Simulation summary

SbFeO3 (R3m) by revTPSS → calculated band gap 1.05 eV
MnFePd3Ni3 (Pmmm), +0.8% uniaxial strain along [010] by DFT-LDA → calculated band gap 0.00 eV
C54 titanium digermanide, [001], [010] shear strain component = +3% by DFT-LDA → calculated band gap 0.00 eV [measured: unstrained TiGe2 (Fddd): band gap 0 eV (metallic, no gap)]
BaSrZr2O6 (Imm2, #44), at 20 GPa by GGA-PBEsol → calculated band gap 3.72 eV
NaBiS2 (Cmmm) by DFT-LDA → calculated band gap 0.91 eV [measured: NaBiS2 (alloy, Fm-3m): band gap 1.4 eV (nanostructure, optical absorption)]
zinc metaphosphate (ZnP2O6) (C2/c, #15) by r²SCAN → calculated band gap 5.36 eV
Ni4HfZrSi4 (Cmmm, #65), [010] axis strained uniaxially by -1% by rSCAN → calculated band gap 0.00 eV
HfSSe (P63mc, #186) by DFT-LDA → calculated band gap 0.40 eV
ordered RbCl0.5Br0.5 (P4/mmm, #123), -1.5% equibiaxial strain in (001) by GW (G₀W₀@PBE) → calculated band gap 6.46 eV
ordered Ge0.125Si0.875 (Cm, #8) by PBE+SOC → calculated band gap 0.52 eV
Ni2Cu5 (R-3m), -1.2% biaxial strain in the (0001) plane by DFT-LDA → calculated band gap 0.00 eV
Li3AlAs2Mo2O14 (P-1, #2), [001] axis strained uniaxially by +2.4% by PBE0@PBE → calculated band gap 5.45 eV
Na2LiS3 (Amm2, #38) by HSE06@PBE → calculated band gap 1.62 eV
Ca2In2O5 (Ima2) by HSE06@PBE → calculated band gap 2.39 eV
GeSi2 (Cm), -1% uniaxial strain along [100] by GLLB-SC → calculated band gap 0.64 eV
Al3PAsSb (Cm, #8) by GGA-PBEsol → calculated band gap 0.79 eV
SnGeS3Se (Ima2, #46), lattice fixed to that of SnPtS3Se by GGA-PBE → calculated band gap 0.29 eV
thallium gallium diselenide (TlGaSe2) (I222, #23) by GGA-PBE → calculated band gap 0.31 eV [measured: TlGaSe2 (monoclinic, C2/c): band gap 1.95 eV (indirect)]
ordered Mg0.5Zn0.5Te (R3m, #160) by AM05 → calculated band gap 1.38 eV
Y2InGaO6 (P-6m2, #187) by r²SCAN → calculated band gap 2.68 eV
dolomite CaMgC2O6 (R-3, #148), -1.2% equibiaxial strain in (0001) by HSE06@PBE → calculated band gap 7.24 eV
ZrTiTa2Si4 (Pmm2, #25) by DFT-LDA → calculated band gap 0.00 eV
MgPbGe2N4 (Cm, #8) by PBE+D3 → calculated band gap 1.26 eV
beta-LaSc3B4O12 (R32, #155), [1-100] axis strained uniaxially by -3% by GGA-PBE → calculated band gap 4.36 eV